According to PBEsol, Al2O6ScY (P-3m1) ((0001)-plane biaxial strain: -3%) has a calculated minimum direct band gap of 4.202 eV.
According to vdW-DF-C09, ZnCl2 (R-3m) has an atomic volume of 20.5 Å³ per atom. Experiment gives ZnCl2 (P21/c) a volume of 25.33 Å³/atom (diffraction).
According to PBEsol, N2TaTi (P4/mmm) has an average DOS within approximately ±0.2 eV of the Fermi level of 0.444 states/eV per atom.
At the PBEsol level, CrNiSb (P-62m) shows a net magnetization of 1.04 μB/atom.
According to PBE, AsCaNaO4 (Pnma) (constrained to the NaMnAsO4 lattice) has a ⟨d_NN⟩ of 1.861 Å and an avg. NN distance at the Ca site (6 neighbors) of 2.305 Å.
At the LDA level, N2TaV (P4/mmm) (at 2.5 GPa) shows an average DOS within approximately ±0.2 eV of the Fermi level of 0.728 states/eV per atom and an average Fermi velocity of 4.928 10⁵ m/s.
At the TPSS level, C7Nb5Ta2 (C2/m) (C2/m site ordering, fraction of unlike pairs = 33%) shows a calculated band-gap energy of 0.00 eV.
According to PBEsol, MnFeNi6 (Cmmm) has a cell parameter a of 6.999 Å, a lattice constant b of 14.00 Å, a lattice parameter c of 3.502 Å, a ρ of 8.961 g/cc and a ⟨d_NN⟩ of 2.458 Å.
According to MS2, cuprite dicopper oxide (at 6 GPa) has a calculated minimum direct band gap of 0.826 eV. As measured, Cu2O (Pn-3m) at ambient pressure has a band gap of 2.1 eV (direct).
At the PET-MAD-S 1.6 (machine-learned potential) level, rutile SnO2 (P42/mnm) (+1.6% biaxial strain in the (001) plane) shows an atomic volume of 12.3 Å³ per atom. In experiments on unstrained SnO2 (P42/mnm), the volume is 11.92 Å³/atom (diffraction).
According to PBEsol, Au2N3PRb2Zr2 (Fmm2) (constrained to the Rb2Au2Ti2PN3 lattice) has a calculated minimum direct band gap of 0.585 eV.
According to PET-OMAD-S (machine-learned potential), germanium has an atomic volume of 22.8 Å³ per atom. In experiments on it, the volume is 22.64 Å³/atom (298 K, diffraction).
At the LDA level, YInGa2O6 (P-3m1) (-3% biaxial strain in the (0001) plane) shows a m_e* of 0.29 m₀.
At the MACE-MPA-0+D3(BJ) (machine-learned potential) level, GeHf4O16SiZr2 (P-4m2) shows a heat of formation of -3.20 eV/atom.
At the PBEsol level, a sheet of In2TeSe shows a calculated band-gap energy of 1.48 eV.
At the optB88-vdW level, HfNbO8Ti2 (Cmm2) shows a largest atomic spin magnetic moment of 0.299 μ_B.
At the MACE-MPA-0 (machine-learned potential) level, Au4S4Zr (I-42m) (remark: without LO-TO splitting) shows a highest-frequency Γ mode without LO–TO splitting of 288 cm⁻¹.
According to PBE+D3(BJ), IrPtS2Te2 (Cm) (+0.75% biaxial strain in the (001) plane) has a cell parameter a of 11.78 Å, a lattice constant b of 3.803 Å, a lattice parameter c of 6.546 Å, a ρ of 9.703 g/cc, a ⟨d_NN⟩ of 2.500 Å and a shortest Te–X distance (X in the first shell) of 2.596 Å.
According to GFN1-xTB (tight binding), niobium metal (at 6 GPa) has an atomic volume of 18.2 Å³ per atom. Measurements on Nb (Im-3m) at ambient pressure find a volume of 17.98 Å³/atom (diffraction).
According to PBEsol, Ge3Ta2W (Cmcm) has a ρ of 12.46 g/cc, a ⟨d_NN⟩ of 2.551 Å, a cell parameter a of 5.102 Å, a lattice constant b of 15.91 Å, a lattice parameter c of 5.014 Å and an avg. NN distance at the Ge site (6 neighbors) of 2.612 Å.
At the PET-OMat-S (machine-learned potential) level, Au3BaGa4 (P4/mmm) shows a G_Hill of 17.86 GPa, a Hill Young's modulus E_H of 48.81 GPa, a C11 of 100.2 GPa, a C12 of 37.34 GPa, a C13 of 48.38 GPa and a C33 of 80.19 GPa.
According to PBEsol, a sheet of Mo3SSe5 (remark: doubtful) has an IP of 5.34 eV.
At the revPBE level, calcium chromate(VI) (I41/amd) ((001)-plane biaxial strain: -1.5%) shows a m_e* of 1.45 m₀.
At the PBE level, a sheet of Ga3SeTe2 (in-plane ε_xx = ε_yy = +1.5%) (remark: doubtful) shows an electron affinity χ of 3.96 eV.